DFT results

1. SnGeSi5C5 (space group Cm): DFT-PBEsol V/N 16.8 A^3/atom
2. SrMgCuBi2 (space group P3m1): DFT-PBEsol V/N 28.6 A^3/atom
3. CuSr2SbO6 (space group Fm-3m): MACE-MPA-0 (machine-learned potential) V/N 12.8 A^3/atom
4. GaCaLiAs2 (space group P3m1), -3.6% biaxial strain parallel to (0001): DFT (r2SCAN) V/N 20.2 A^3/atom
5. CSi7 (space group Amm2), +2.4% biaxial strain parallel to (100): MEAM (force field) V/N 18.3 A^3/atom
6. HfZrN2 (space group P3m1): DFT (r2SCAN) V/N 11.8 A^3/atom
7. BaCaMg4P4 (space group P2/m): MACE-MPA-0 (machine-learned potential) V/N 23.3 A^3/atom
8. lanthanum copper oxysulfide (space group P4/nmm), +1.5% [110] uniaxial strain: DFT-PBEsol V/N 16.3 A^3/atom; vs observed: unstrained LaCuOS (P4/nmm): volume = 17.00 Å³/atom (diffraction)
9. VTi2HfS8 (space group Pmmm), -1% biaxial strain parallel to (100): DFT-PBE V/N 20.1 A^3/atom
10. CuPt-ordered GaP0.5As0.5: PET-OMat-S (machine-learned potential) V/N 22.3 A^3/atom
11. ordered Mg0.5Zn0.5O (space group Cm): PBE+D3 V/N 12.3 A^3/atom
12. GaInNSb (space group R3m): DFT-PBEsol V/N 21.8 A^3/atom
13. ordered RbCl0.8I0.2 (space group P4/mmm), under 1 GPa: MACE-MPA-0 (machine-learned potential) V/N 36.4 A^3/atom
14. PNbC2 (space group P63mc): rev-vdW-DF2 V/N 11.8 A^3/atom
15. cesium silver antimony chloride double perovskite (space group Fm-3m): PET-MAD-S 1.6+D3(BJ) (machine-learned potential) V/N 30.2 A^3/atom; vs observed: volume = 30.32 Å³/atom (213 K, diffraction)
16. TiSn2Ba3O9 (space group P4/mmm): rigid-ion Morse (force field) V/N 13.6 A^3/atom